First-principles data

Al$_3$PSb$_2$ in I$\bar{4}$m2, #119, Ge atom occupying a P lattice site (Ge$_\text{P}$), substituted fraction x = 1/5 / PET-OMat-S (machine-learned potential) / substitutional energy: 1.28 eV
TiAl3-type Pd$_3$In (100) surface in I4/mmm, #139, film 4.1 angstroms in thickness / PBE / density of states within about 0.2 eV of the Fermi energy: 0.604 states/eV per atom
LiH$_2$N in C2, #5, neutral Li-site vacancy (V$_\text{Li}$) (4-fold site), 32 atoms per supercell / r2SCAN / net spin magnetic moment per cell: 1 Bohr magnetons / highest spin magnetic moment among all atomic sites: 0.177 Bohr magnetons
CeCo2Si2 in I4/mmm, No. 139 / r²SCAN+rVV10 / V/N: 14.8 Å^3/atom [lab value: volume 15.34 Å³/atom (diffraction)]
TiMoC (100) surface in I$\bar{4}$m2, #119, film 8.5 angstroms in thickness / PET-OMAD-S (machine-learned potential) / surface energy: 2.22 J m⁻²
NbRu$_2$Al (110) surface in P4/mmm, #123, film 4.3 angstroms in thickness / PBE (remark: doubtful: it includes the strain energy of another functional's geometry) / surface energy: 2.15 J m⁻²
BST 50/50 in I4mm, #107, neutral O-site vacancy (V$_\text{O}$) (5-fold site), pure-element reservoirs, 30-atom supercell / PBE (remark: doubtful: it includes the strain energy of another functional's geometry) / formation energy: 5.41 eV
Ti$_3$Pt$_3$Ge$_2$Si (100) surface in I$\bar{4}$m2, #119, film 8.4 angstroms in thickness / PET-OMat-S+D3(BJ) (machine-learned potential) / surface energy: 2.47 J m⁻²
titanium(III) nitride in I4/mmm, #139, F atom occupying a N lattice site (F$_\text{N}$), +0.75% (001) epitaxial strain, dopant fraction 1/16 / r2SCAN / substitutional energy: -0.46 eV
monoclinic HfO2 in P21/c, (001) surface, 13.1 Å film / r2SCAN / avg. NN distance r$_{NN}$: 2.021 Å / distance between the top and bottom atomic planes of the slab: 12.60 Å / minimum nearest-neighbour distance: 1.952 Å
Sb2Te3 in R-3m / MACE-MPA-0+D3(BJ) (machine-learned potential) / V/N: 31.5 Å^3/atom [lab value: volume 31.97 Å³/atom (302 K, diffraction)]
SnSiGe$_2$ in R3m, #160 / PBE / density of states within about 0.2 eV of the Fermi energy: 0.035 states/eV per atom
germanium(II) sulfide, Sb atom occupying a S lattice site (Sb$_\text{S}$) in a sheet, 6.25% Sb-doped / r2SCAN / workfunction: 4.88 eV
BaSrHfTiO6 in Pmm2 / PBEsol / V/N: 13.2 Å^3/atom
Nb$_2$CN (10$\bar{1}$0) surface in P$\bar{3}$m1, #164, film 7.8 angstroms in thickness / PBEsol / calculated energy band gap: 0.00 eV
Ca$_2$In$_2$SbAs in Pm, #6 / PBEsol / V/N: 28.6 Å^3/atom